Mn2SrAs2 [P-3m1] (magnetic ordering: ferromagnetic) was studied in DFT-r2SCAN, where its net magnetic moment μ equals 1.28 Bohr magnetons per atom.
Experimentally, Fe0.5Ni0.5 (alloy, Fm-3m) has a saturation moment per atom of 1.65 μB (magnetisation). Within AM05, tetrataenite (FeNi) is found to have a net magnetic moment μ of 1.62 Bohr magnetons per atom.
When unstrained ZnTe (F-43m) is measured, the volume is 28.22 Å³/atom (diffraction). Within PBE+D3(BJ), ZnTe [F-43m] (+0.8% biaxial strain in the (001) plane) is found to have an atomic volume of 28.4 Å³ per atom.
Within DFT-PBE, an isolated sheet of ZrSSe is found to have an electron affinity of 5.79 eV.
InZnMn6C2 [P4/mmm] was studied in MACE-MPA-0 (machine-learned potential), where its C44 equals 82.88 GPa.
Within DFT-PBE, SmCrGe [Pnma] is found to have a cell parameter a of 7.232 Å, a unit cell dimension b of 4.166 Å and a c-axis length of 8.392 Å.
Within HSE03, an isolated sheet of MoWS4 (at the lattice parameters of WMoSe4) is found to have an electron affinity of 4.57 eV.
Within DFT-PBE, MnCo2Ni [Pmma] (+2% uniaxial strain along [010], other dimensions held) is found to have a D(E) averaged from about 0.2 eV below to about 0.2 eV above EF of 1.555 states/eV per atom, a spin polarization near the Fermi level of -1.75 %, a maximum atom-resolved spin moment of 2.666 Bohr magnetons, a strain energy of 2.147 meV/atom and a uniaxial normal stress (compression negative) of 3.586 GPa.
Within DFT-PBE, Mn2LiNaS4 [Pm] (ε_biax = -4.5% in the (001) plane) is found to have a maximum first-shell bond length around lithium of 2.429 Å and a strain perpendicular to the (001) plane of -0.291 %.
Within DFT-PBEsol, Zn2SrP2 [P-3m1] (sheared by +1.5% between the [11-20] and [0001] axes) is found to have a softest optical mode frequency at q = 0 (negative if unstable) of 81.35 cm⁻¹.
Within DFT-PBEsol, an isolated sheet of TiSSe is found to have a ΔHf of -1.11 eV atom⁻¹.
ZrHfO4 [P-4m2] (ε_biax = +3% in the (100) plane) was studied in GW (G0W0@PBE), where its computed Eg (direct) equals 5.900 eV.
Within DFT-PBE, δ-MoN [P63mc] (+2% biaxial strain in the (0001) plane, other dimensions held) is found to have a mean distance to the closest neighbouring atom of 2.164 Å, a shortest Mo nearest-neighbour distance of 2.151 Å and a maximum first-shell bond length around molybdenum of 2.258 Å.
AuPtEu2 [Fm-3m] (ε_biax = +2.4% in the (001) plane) was studied in DFT-PBEsol, where its density ρ equals 12.41 g/cm^3, its mean distance to the closest neighbouring atom equals 3.117 Å, its shortest Au nearest-neighbour distance equals 3.117 Å, its maximum first-shell bond length around gold equals 3.117 Å and its strain perpendicular to the (001) plane equals -2.830 %.
VHfS4 [C2/m] (spins antiparallel between neighbouring (110) planes) was studied in PBE+D3(BJ) (remark: doubtful), where its D(E) averaged from about 0.4 eV below to about 0.4 eV above EF equals 0.563 states/eV per atom.
Zr2ScKO6 [Amm2] was studied in DFT-PBE, where its ΔHf equals -3.06 eV atom⁻¹.